Calculated properties

Compound, Space group, System, Theory, Remark, Result, experiment
B3 AlAs, -, under biaxial strain of -0.75% in the (001) plane, SG4, -, volume 22.6 Å3/atom, unstrained AlAs (F-43m): volume = 22.67 Å³/atom (diffraction)
barium strontium bismuth sulfide (BaSrBi2S5), No. 8, -, DFT (PBEsol), without LO-TO splitting, top zone-centre optical mode 271 cm-1, -
CuZr2N, R3m, -, PET-OMat-S (machine-learned potential), -, lowest q = 0 optical phonon frequency ν_opt (minus sign if imaginary) 120.1 cm-1, -
RbKCa2As2, P4mm, -, hybrid DFT (HSE06), -, E_form -0.95 eV/atom, -
CrFePt2Pd2Cu2, C222, -, DFT (LDA), not the ground state, DOS within ~0.4 eV of E_F 0.865 states/eV per atom; spin polarisation near the Fermi level 16.96 %; max. atomic spin moment m_s 3.069 μ_B, -
CsNaLiTaS4, No. 82, under 3 GPa, DFT (r2SCAN), -, change in cell volume -9.357 %, -
potassium sodium antimonide (KNa2Sb), No. 225, +1.6% biaxial (001) strain at constant perpendicular cell length, HSE06@PBE, -, theoretical lowest direct bandgap 1.286 eV, "KNa2Sb (cubic, Fm-3m): band gap = 1.0 eV (p-type photocathode)"
Mg2Ge2AsP3, No. 5, -, DFT (PBEsol), -, v_L (polycrystal) 5.579 km/s; transverse sound velocity v_t of the polycrystalline aggregate 2.939 km/s; θ_D^el 346.3 K, -